DFT results

rhombohedral silver magnesium chloride (AgMgCl3) (No. 148) by vdW-DF3-opt2 => net moment 0.00 μB/atom
demicheleite-(Cl) (BiSCl) (No. 62) by G0W0 with spin-orbit coupling => calculated band gap 2.17 eV; vs lab value: band gap 1.89 eV (experimental value quoted from Springer Materials)